Calculated properties

crystal  symmetry  method  volume per atom [A^3/atom]  lab value
PtCdAg2  #99  r2SCAN  17.2  -
KGaO2  #122  OFR2  14.8  KGaO2 (Pbca): volume 15.07 Å³/atom (diffraction)